{"formula": "GaAlIn2O6", "sg": "R3", "xc": "PBE0@PBE", "theoretical energy band gap [eV]": 4.1}
{"formula": "Li", "case": "slab model of the (0001) surface, about 10 Å thick, with Sc for the outermost Li", "xc": "PW91", "theoretical energy band gap [eV]": 0.0}
{"formula": "AlN", "sg": "F-43m", "xc": "r2SCAN meta-GGA", "theoretical energy band gap [eV]": 4.0, "observed": "band gap 5.34 eV (zincblende)"}
{"formula": "CsSbF6", "sg": "R-3", "xc": "DFT (PBE)", "theoretical energy band gap [eV]": 5.0}
{"formula": "PdCoSi2", "sg": "P21", "case": "(001) face, 4.7 Å film", "xc": "DFT (PBE)", "theoretical energy band gap [eV]": 0.0}
{"formula": "CdCl2-type CoCl2", "sg": "R-3m", "case": "freestanding sheet, 3 layers", "xc": "HSE06 hybrid DFT", "theoretical energy band gap [eV]": 3.6, "observed": "CoCl2 (R-3m): band gap 3.9 eV (film, 1 layer, scanning tunnelling spectroscopy at low temperature)"}
{"formula": "Na2KSbS4", "sg": "I-42m", "xc": "DFT (PBE)", "theoretical energy band gap [eV]": 2.0}
{"formula": "FeOCl-type TiNBr", "case": "freestanding sheet, 2 layers", "xc": "WC", "theoretical energy band gap [eV]": 0.6}
{"formula": "TlCl", "sg": "Fm-3m", "xc": "LAK", "theoretical energy band gap [eV]": 2.9, "observed": "TlCl (cubic, Pm-3m): band gap 3.2 eV"}
{"formula": "beta-SbO2", "xc": "HSE06 hybrid DFT", "theoretical energy band gap [eV]": 3.5, "observed": "SbO2 (Pna21): band gap 3.26 eV (powder, UV-vis absorption at room temperature)"}
{"formula": "Ti2N2ClBr", "sg": "Pmm2", "case": "sheet, 3 layers", "xc": "PBE+D3(BJ)", "remark": "doubtful: the gap is so narrow that the bands may be crossed or inverted", "theoretical energy band gap [eV]": 0.0}
{"formula": "TaYO4", "sg": "I-4m2", "case": "(100) face, 6.0 Å film", "xc": "DFT (PBE)", "theoretical energy band gap [eV]": 1.7, "observed": "bulk TaYO4 (phase not stated): optical gap 5.0 eV (luminescence excitation spectrum)"}
{"formula": "marcasite NaO2", "xc": "revPBE", "theoretical energy band gap [eV]": 0.0}
{"formula": "LaTeF", "sg": "P4/nmm", "case": "(100) face, 8.5 Å film", "xc": "HSE06 hybrid DFT", "theoretical energy band gap [eV]": 2.3}
{"formula": "NbZr2N3", "sg": "P-3m1", "case": "(10-10) face, 5.6 Å film", "xc": "DFT (PBE)", "theoretical energy band gap [eV]": 0.0}
{"formula": "Al4CdZnO8", "sg": "F-43m", "xc": "DFT (PBEsol)", "theoretical energy band gap [eV]": 3.2}